{"formula": "La₂N₂S", "sg": "C2/c", "xc": "r2SCAN meta-GGA", "bulk modulus K [GPa]": 91}
{"formula": "MnSc2O4", "sg": "Fd-3m", "xc": "r2SCAN meta-GGA", "bulk modulus K [GPa]": 158}
{"formula": "Mg₂C₃", "sg": "C2/m", "xc": "r2SCAN meta-GGA", "bulk modulus K [GPa]": 117, "lab value": "bulk modulus = 103 GPa (powder, X-ray diffraction in a diamond anvil cell)"}
{"formula": "LiIrF₆", "sg": "R3̄", "xc": "r2SCAN meta-GGA", "bulk modulus K [GPa]": 21}
{"formula": "TlZrF₅", "sg": "P2₁/c", "xc": "r2SCAN+rVV10", "bulk modulus K [GPa]": 48}
{"formula": "CuBeGaSe₃", "sg": "I4̄2d", "xc": "r2SCAN meta-GGA", "bulk modulus K [GPa]": 74}
{"formula": "SmPdSn", "sg": "Pnma", "xc": "r2SCAN meta-GGA", "bulk modulus K [GPa]": 95}
{"formula": "SmPtGa", "sg": "Pnma", "xc": "r2SCAN meta-GGA", "bulk modulus K [GPa]": 116}
{"formula": "TaS₂", "sg": "P6₃/mmc", "xc": "r2SCAN meta-GGA", "bulk modulus K [GPa]": 40}
{"formula": "CrSnSbO₆", "sg": "P4₂nm", "xc": "r2SCAN+U", "bulk modulus K [GPa]": 217}
{"formula": "Y₂CTe", "sg": "P6₃/mmc", "xc": "r2SCAN meta-GGA", "bulk modulus K [GPa]": 92}
{"formula": "cubic BaFeO₃", "xc": "r2SCAN meta-GGA", "bulk modulus K [GPa]": 162, "lab value": "bulk modulus = 120 GPa (powder X-ray diffraction in a diamond-anvil cell to 50 GPa)"}
{"formula": "TeO₃", "sg": "R3̄c", "xc": "r2SCAN meta-GGA", "bulk modulus K [GPa]": 112}
{"formula": "LiLaSe₂", "sg": "R3̄m", "xc": "r2SCAN meta-GGA", "bulk modulus K [GPa]": 38}
{"formula": "La₆UO₁₂", "sg": "R3̄", "xc": "r2SCAN meta-GGA", "bulk modulus K [GPa]": 127}
{"formula": "Ba6Rh2Ag", "sg": "C2/m", "xc": "r2SCAN meta-GGA", "bulk modulus K [GPa]": 12}
{"formula": "Bi2Sb2Se3", "sg": "R-3m", "xc": "r2SCAN+D4", "bulk modulus K [GPa]": 33}
{"formula": "Nb₂AlB₆", "sg": "P6/mmm", "xc": "r2SCAN+rVV10", "bulk modulus K [GPa]": 249}
{"formula": "Ti5C3As2", "sg": "R-3m", "xc": "r2SCAN meta-GGA", "bulk modulus K [GPa]": 194}
{"formula": "ZrNbFe4", "sg": "F-43m", "xc": "r2SCAN meta-GGA", "bulk modulus K [GPa]": 151}
{"formula": "LiCo₃Ga₄", "sg": "Pmmm", "xc": "r2SCAN meta-GGA", "bulk modulus K [GPa]": 127}
{"formula": "BaCuZnF7", "sg": "P21/c", "xc": "r2SCAN+U", "bulk modulus K [GPa]": 69}
{"formula": "Mn₂Co₃Ga", "sg": "Cmmm", "xc": "r2SCAN meta-GGA", "bulk modulus K [GPa]": 165}
{"formula": "HfZrC₂", "sg": "R3̄m", "xc": "r2SCAN meta-GGA", "bulk modulus K [GPa]": 238}